The (110) surface of MnCo3 (Pmmm) (8.1 Å film) was studied in PBEsol, where its density of electronic states g(E) within roughly 0.2 eV on either side of the Fermi level equals 1.425 states/eV per atom, its spin polarization P close to the Fermi level equals -23.64 % and its largest atomic spin magnetic moment equals 3.533 μ_B.
Chromium on the iridium site in rutile-type iridium(IV) oxide (1/8 substitution) was studied in BLYP (remark: doubtful), where its total spin magnetic moment of the cell equals 1.542 μ_B.
The (110) surface of Mg4Ag5Cd (P4/mmm) (4.8 Å film) was studied in PBE, where its surface energy per unit area equals 0.73 J/m².
Within PET-MAD-S 1.6+D3(BJ) (machine-learned potential), the (100) surface of GaRu2P (P21, monoclinic) (film 14.1 angstroms in thickness) is found to have a surface energy per unit area of 2.65 J/m².
The (110) surface of CsCl-type PbLi (film 22.7 angstroms in thickness) was studied in PET-OMat-S (machine-learned potential), where its surface energy per unit area equals 0.41 J/m².
Within PBE+D3(BJ), W2MoS6 (Cm) is found to have a length of lattice vector a of 16.40 Å, a lattice constant b of 3.156 Å, a cell parameter along the c axis of 6.288 Å, a ρ_calc of 6.994 g/cc, a mean nearest-neighbor separation of 2.403 Å and a β angle of the conventional unit cell of 106.8 deg.
Aluminum on the silicon site in MnP-type palladium monosilicide (1/16 substitution) was studied in r²SCAN (remark: doubtful: it includes the strain energy of another functional's geometry), where its energy of substitution equals -0.79 eV.
Sr3ZrHf2O9 (Cmmm) was studied in PW91, where its E_form equals -3.46 eV atom⁻¹.
SnSi2GeO8 (Pm, monoclinic) was studied in PBE, where its effective mass of electrons equals 0.31 m_0.
Within PBE, TaWCN (Pmm2) (under -2% of biaxial strain in the (001) plane (on the ordered crystal's own axes)) is found to have a density of electronic states g(E) within roughly 0.4 eV on either side of the Fermi level of 0.107 states/eV per atom.
Within LDA, the (11-20) surface of Al2NP (R3m) (3.5 Å film) is found to have a VBM depth below vacuum of 5.92 eV.
ZrHfSi2O8 (I-4m2, tetragonal) was studied in MACE-MPA-0 (machine-learned potential), where its highest zone-center phonon frequency of the computed cell equals 959.5 1/cm and its mixing enthalpy with respect to I41/amd ZrSiO4 and I41/amd HfSiO4 equals 0.472 meV atom⁻¹.
Carbon on the nitrogen site (site 3 of 4) in Ga4ScYN6 (Cm, monoclinic) (with 5.56% carbon) was studied in PBE, where its length of lattice vector a equals 5.878 Å, its lattice constant b equals 10.24 Å, its cell parameter along the c axis equals 5.257 Å, its ⟨d_NN⟩ (dopant site, 4-fold coordination) equals 2.193 Å and its change in average atomic volume equals 0.604 %.
Within r²SCAN, TlNa3Te3 (Pm-3m, cubic) is found to have an isotropic shear modulus μ (Hill approximation) of 6.61 GPa, a modulus of elasticity (Hill average) of 18.16 GPa, a stiffness matrix element C11 of 50.01 GPa, a stiffness matrix element C12 of 10.68 GPa and a stiffness matrix element C44 of 2.51 GPa.
Within r²SCAN, Al3Ag2Ni (P4/mmm, tetragonal) is found to have a density of electronic states g(E) within roughly 0.2 eV on either side of the Fermi level of 0.235 states/eV per atom.
Within PBE, the (010) surface of SnBa2 (Pnma, orthorhombic) (film 11.4 angstroms in thickness) is found to have an electron affinity of 2.23 eV.
The (10-10) surface of Mo3TaN4 (P-3m1, trigonal) (film 9.9 angstroms in thickness) was studied in PBEsol, where its mean nearest-neighbor separation equals 2.119 Å, its film thickness (nucleus to nucleus) equals 8.793 Å and its shortest interatomic distance d_min equals 2.073 Å.
Si2N2O (Cmc21) was studied in PBEsol, where its mean atomic volume equals 12.0 Å³/atom. As measured, it has a volume of 11.81 Å³/atom (diffraction).
SnCs2BrCl5 (I4mm, tetragonal) was studied in LDA, where its E_form equals -1.73 eV atom⁻¹.
The (11-20) surface of PbCdSeTe (R3m) (8.5 Å film) was studied in PBEsol, where its theoretical lowest direct bandgap equals 1.267 eV.
Neutral carbon in an interstitial position in ZnPd (R-3m, rhombohedral) (32 atoms/cell) was studied in LDA, where its density of electronic states g(E) within roughly 0.4 eV on either side of the Fermi level equals 0.363 states/eV per atom.
A sheet of BiSbTe3 (R3m) (1 layer) was studied in PBE+D3(BJ) (remark: doubtful), where its electron affinity equals 4.27 eV.
AlGa2Sb3 (P3m1, trigonal) was studied in r²SCAN, where its E_form equals -0.24 eV atom⁻¹.
Within PBEsol, the (100) surface of PdPtSi2 (Pmn21, orthorhombic) (film 10.6 angstroms in thickness) is found to have a mean nearest-neighbor separation of 2.393 Å, a film thickness (nucleus to nucleus) of 8.769 Å and a shortest interatomic distance d_min of 2.336 Å.